Q: What does HSE06 give for ordered SrRu2Si1.5Ge0.5 (Amm2, #38) (external pressure of 5 GPa)?
A: The volume is 17.4 Å³ per atom.

Task: estimate the optPBE-vdW result for HfScAu8Zn2 (P-1) (at 4.5 GPa).
Answer: volume 17.5 Å³ per atom

Task: estimate the BEEF-vdW result for PbSnSe2 (Cm).
Answer: volume 31.5 Å³ per atom

Q: What does HSEsol give for Al4 As1 S3 (I4/mmm, #139)?
A: The volume is 16.9 Å³ per atom.

Task: estimate the vdW-DF3-opt1 result for Ag2 Mg1 S4 Ti1 (I-42m, #121).
Answer: volume 22.2 Å³ per atom

Q: What does vdW-DF2 give for Cl6 Na2 Th1 (P-31m, #162)?
A: The volume is 29.4 Å³ per atom.

Q: What does optB88-vdW give for S2 Se4 Si1 Sn2 (P3m1, #156) (external pressure of 1 GPa)?
A: The volume is 23.3 Å³ per atom.

Q: What does PBEsol give for Hf4 Sc1 Ti1 (Amm2, #38) (+1.2% (100) biaxial strain)?
A: The volume is 21.2 Å³ per atom.

Task: estimate the MS1 result for 4H-SiC (P63mc).
Answer: volume 10.4 Å³ per atom
Measurements on SiC (R3m) find a volume of 10.33 Å³/atom (diffraction).

Q: What does PBEsol give for Ag1 H1 S1 Zn1 (R-3m, #166)?
A: The volume is 14.7 Å³ per atom.

Task: estimate the PBEsol result for Al1 Mg2 Pd2 (Immm, #71).
Answer: volume 17.2 Å³ per atom

Task: estimate the AM05 result for Ag1 Ba2 Co1 N1 (P4/mmm, #123).
Answer: volume 23.0 Å³ per atom